Simulation summary

1. Na2SrCdSb2 (Pmc21): HSE06 calculated band gap 0.81 eV
2. InCN2 (#166): r2SCAN volume per atom 14.4 Å³/atom
3. TcAlSrO6 (#149): r2SCAN total magnetic moment per atom 0.00 μB per atom
4. TiTe (#129): PBEsol volume per atom 21.4 Å³/atom; vs measured: TiTe (P63/mmc): volume 20.34 Å³/atom (diffraction)
5. SrNH (#160): r²SCAN+rVV10 total magnetic moment per atom 0.00 μB per atom
6. Au4Mg2Na (#139): r2SCAN volume per atom 19.2 Å³/atom
7. ScTlS2 (#166), temperature: 600, bands: hse06, carriers: electrons, doping: 19: derived from strained cells' stresses (r²SCAN+rVV10) longitudinal sound velocity 4.3 km/s
8. CaLi2GeO4 (#31): r2SCAN total magnetic moment per atom 0.00 μB per atom